crystal  symmetry  system  functional  remark  result  measured
La3FeSb  P4mm  -  DFT-PBEsol  -  density of states within about 0.2 eV of the Fermi level 0.840 states/eV per atom; shear modulus (Hill average) 25.56 GPa; Young's modulus (Hill average) 66.30 GPa; elastic constant C11 78.34 GPa; elastic constant C12 35.89 GPa; elastic constant C13 40.34 GPa  -
perovskite cadmium titanate  Pnma  -  DFT-PBEsol  -  density 6.361 g/cm³; mean distance to the nearest neighbour 2.017 Å; lattice constant a 5.409 Å; lattice constant b 7.605 Å; lattice constant c 5.287 Å; mean distance from the Cd site to its 8 nearest neighbours 2.455 Å  density 6.5 g/cm³ (orthorhombic, 298 K), a = 5.421, b = 7.618, c = 5.305 Å (X-ray diffraction, on the paper's own axes)
fluorine (F)  R-3m  at 4 GPa  DFT (LDA)  doubtful: the pseudopotential, basis or grid may have caused an error  volume 9.9 Å³/atom  -
ordered Sn0.5Ge0.5S2  I-4  -  DFT (r2SCAN)  -  static dielectric constant 8.3  -
Ga4P2AsSb  Pmm2  -  GFN1-xTB (tight binding)  without LO-TO splitting  highest zone-center phonon frequency 311 cm-1  -
SrMgO2  P4/nmm  -  SevenNet-l3i5 (machine-learned potential)  -  volume 14.2 Å³/atom  -
AlBN2  P-4m2  at 4 GPa  hybrid DFT (HSE06)  -  theoretical band gap 3.95 eV  -
Ca4Al3GaO10  C2/m  -  SevenNet-l3i5 (machine-learned potential)  -  transverse speed of sound in a polycrystal 4.139 km/s; elastic Debye temperature 599.1 K  -
Ta2V3Cr  R-3m  lattice parameters set to Zr2V3Cr values  DFT-PBEsol  -  density of states within about 0.2 eV of the Fermi level 0.759 states/eV per atom  -
HfAuIn  F-43m  -  DFT-PBEsol  -  shear modulus (Hill average) 58.28 GPa; Young's modulus (Hill average) 151.5 GPa; elastic constant C11 186.6 GPa; elastic constant C12 95.90 GPa; elastic constant C44 68.95 GPa  -
Al2SSe2  Cm  -  DFT (LDA)  -  formation energy -1.00 eV/atom  -
Ta4Nb4MnFe  Cmmm  -  MACE-MPA-0 (machine-learned potential)  -  lowest optical phonon at the zone centre (negative if imaginary) 68.55 cm⁻¹  -
NaBiSSe  R3m  -  PET-MAD-S 1.6 (machine-learned potential)  -  formation energy -0.88 eV/atom  -
Na2Be2PAs  P-6m2  -  hybrid DFT (HSE06)  -  theoretical band gap 1.92 eV  -
CoGaAl2  Cmcm  -  DFT (LDA)  -  formation energy -0.36 eV/atom  -
HfTa3C4  Cmmm  -  DFT-PBEsol  -  volume 11.2 Å³/atom  -